Computed values

Within DFT-PBEsol, a ZnCoOS(112̄0) slab in P3m1 (3.4 Å slab) (remark: doubtful: the gap is so narrow that the bands may be crossed or inverted) is found to have a calculated band-gap energy of 0.11 eV.
As measured, bulk Ag2O (Pn-3m) has a band gap of 1.2 eV (300 K). Within DFT-PBEsol, the (111) surface of cubic Ag2O in Pn-3m (5.4 Å film) is found to have a calculated band-gap energy of 0.73 eV.
In experiments on bulk AlP (F-43m), the band gap is 2.45 eV (300 K, indirect). a wurtzite AlP(101̄0) slab (10.0 Å slab) was studied in MS2, where its calculated band-gap energy equals 2.23 eV.
Within DFT (LDA), the (100) surface of ZrNiGe2 in Pmn21 (7.9 Å film) is found to have a calculated band-gap energy of 0.00 eV.
Experimentally, Ca3WO6 (P21/c) has a band gap of 3.6 eV (powder, diffuse reflectance). Ca3WO6 in P21/c was studied in HSE06@PBE, where its calculated band-gap energy equals 5.05 eV.
an ordered SnS₀.₅Se₀.₅(112̄0) slab in R3̄m (4.1 Å slab) was studied in DFT-PBEsol, where its calculated band-gap energy equals 1.23 eV.
Within PBE+D3(BJ), a 3R-InCuO₂(101̄0) slab (5.8 Å slab) is found to have a calculated band-gap energy of 0.00 eV.
Within DFT-r2SCAN, Al5GaP2As4 in Cm is found to have a calculated band-gap energy of 1.79 eV.
In3PAsSb in Imm2 was studied in DFT-HSE06, where its calculated band-gap energy equals 0.43 eV.
When NbYO4 (C2/c) is measured, the band gap is 4.1 eV. NbYO₄ in P2₁ was studied in DFT-PBE, where its calculated band-gap energy equals 2.61 eV.
When bulk NiLaBN (P4/nmm) is measured, the band gap is 0 eV (a metal, no gap). a NiLaBN(001) slab in P4/nmm (7.5 Å slab) was studied in RPBE, where its calculated band-gap energy equals 0.00 eV.
Within DFT-HSE06, ordered Sc₀.₆In₀.₄N in C2/m is found to have a calculated band-gap energy of 2.79 eV.
A 2D sheet of brucite MgH₂O₂ (1-layer-thick film) was studied in HSE06@PBE, where its calculated band-gap energy equals 4.98 eV.
Within rev-vdW-DF2, a SnHfS₄(110) slab in Imma (7.7 Å slab) is found to have a calculated band-gap energy of 0.88 eV.
Measurements on bulk ScN (Fm-3m) find a band gap of 0.9 eV. The (110) surface of zinc-blende ScN in F-43m (5.1 Å film) was studied in r2SCAN+rVV10, where its calculated band-gap energy equals 1.41 eV.
Within DFT-PBE, an In₂Sb₂SeTe₅(010) slab in Cm (4.3 Å slab) is found to have a calculated band-gap energy of 1.66 eV.
a GaAgSeTe(010) slab in Cm (4.0 Å slab) was studied in r2SCAN+rVV10 (remark: doubtful: so small a gap may close between the k-points), where its calculated band-gap energy equals 0.06 eV.
SnSi₂ in P3m1 was studied in r2SCAN+rVV10, where its calculated band-gap energy equals 0.35 eV.
HfGeSi₂O₈ in C2 was studied in DFT-HSE06, where its calculated band-gap energy equals 6.17 eV.
In experiments on SnS1.25Se0.75 (alloy, P-3m1), the optical gap is 1.71 eV (300 K, piezoreflectance). Within DFT (LDA), Sn4S5Se3 in Pm is found to have a calculated band-gap energy of 0.65 eV.
BiSnSbTe₄ in R3m was studied in DFT-HSE06 (remark: doubtful: the step to a band edge, which was taken from another method's bands, may not hold here), where its calculated band-gap energy equals 0.48 eV.
Within DFT-r2SCAN, Pd₂Sb₂TeSe in P2₁ is found to have a calculated band-gap energy of 0.00 eV.
Within DFT-PBE, InAlGa₂O₆ in R3 is found to have a calculated band-gap energy of 2.73 eV.
AlGaIn₂As₄ in Cm was studied in MS2, where its calculated band-gap energy equals 0.41 eV.
Measurements on SnS2 (P63mc) find a band gap of 2.22 eV (4-layer polytype, optical absorption). 4H-SnS₂ in P6₃mc was studied in HSE06@PBE, where its calculated band-gap energy equals 1.89 eV.
a Pb₂Mo(0001) slab in P6₄22 (5.0 Å slab) was studied in DFT-HSE06, where its calculated band-gap energy equals 0.00 eV.
In experiments on bulk C (diamond, Fd-3m), the band gap is 5.5 eV (bulk). Within DFT-HSE06, the (111) surface plane of cubic diamond (C) (slab thickness 16.4 Å, H-passivated) is found to have a calculated band-gap energy of 3.23 eV.
Within DFT-PBE, GaAl3Sb4 in R3m is found to have a calculated band-gap energy of 0.47 eV.
A 2D sheet of PbFCl-type SrFI (N = 2 layers) was studied in DFT-HSE06, where its calculated band-gap energy equals 5.57 eV.
Within SCAN, AlYO₃ in R3̄c is found to have a calculated band-gap energy of 5.65 eV.
A (112̄0)-oriented film of AlGaInAs₃ (about 8 Å thick, orientation given in the ordered crystal's axes, with phosphorus in place of the outermost arsenic) was studied in HSE06@PBE, where its calculated band-gap energy equals 1.74 eV.
Within DFT-HSE06, Al₂InSbAs₂ in Imm2 is found to have a calculated band-gap energy of 1.24 eV.